Simulation summary

According to DFT (r2SCAN), Na3TlPt2Se4 (#4) has an average volume per atom of 23.8 A^3/atom.
At the r2SCAN+rVV10 level, Cs2NbOBr5 (#107) shows an average volume per atom of 33.1 A^3/atom.
According to r2SCAN+rVV10, BaCeAs2 (#194) has an average volume per atom of 30.5 A^3/atom.
According to DFT (r2SCAN), Ba3Bi2ZrO9 (#158) has an average volume per atom of 16.0 A^3/atom.
According to r2SCAN+rVV10, BaNH (#129) has an average volume per atom of 15.3 A^3/atom.
According to DFT (r2SCAN), ZnAlCl4 (#147) has an average volume per atom of 28.0 A^3/atom.
According to r2SCAN+rVV10, NaCuS (#63) has an average volume per atom of 18.9 A^3/atom.
At the DFT-PBEsol level, SrAlTcO6 (#216) shows an average volume per atom of 11.8 A^3/atom.
At the r2SCAN+rVV10 level, LiSbF6 (R-3) shows an average volume per atom of 12.0 A^3/atom.
According to DFT (r2SCAN), NaEr2Hg6 (#191) has an average volume per atom of 23.2 A^3/atom.
At the DFT (r2SCAN) level, ScZrAl (#194) shows an average volume per atom of 20.9 A^3/atom.
According to DFT (r2SCAN), Lu2Ir2Te (R-3m) has an average volume per atom of 23.6 A^3/atom.
According to DFT (r2SCAN), CeSi (#62) has an average volume per atom of 24.4 A^3/atom. As measured, CeSi (Pnma) has a volume of 24.42 Å³/atom (diffraction).
According to DFT (r2SCAN), LiTaMoO6 (#14) has an average volume per atom of 10.8 A^3/atom.
According to r2SCAN+rVV10, Rb2TlAsI6 (#148) has an average volume per atom of 43.0 A^3/atom.
According to DFT (r2SCAN), Ba2Mn2SbAsF2 (#129) has an average volume per atom of 23.3 A^3/atom.
At the r2SCAN+rVV10 level, CsNaSe (#129) shows an average volume per atom of 32.8 A^3/atom. As measured, it has a volume of 33.56 Å³/atom (diffraction).
At the DFT (r2SCAN) level, YNb3S6 (Cm) shows an average volume per atom of 20.0 A^3/atom.
At the DFT (r2SCAN) level, BiTaOF6 (#11) shows an average volume per atom of 14.2 A^3/atom.
At the DFT (r2SCAN) level, TlHCO2 (#63) shows an average volume per atom of 15.2 A^3/atom.
At the r2SCAN+rVV10 level, SrSn2Cl6 (P212121) shows an average volume per atom of 25.7 A^3/atom.
At the r2SCAN+rVV10 level, K3LiAu2P2 (#12) shows an average volume per atom of 25.3 A^3/atom.
At the rev-vdW-DF2 level, Ag2SeO3 (#157) shows an average volume per atom of 17.4 A^3/atom. As measured, Ag2SeO3 (P21/c) has a volume of 14.53 Å³/atom (diffraction).
According to r2SCAN+rVV10, WO3 (#107) has an average volume per atom of 15.9 A^3/atom. In experiments on WO3 (P21/c), the volume is 13.22 Å³/atom (diffraction).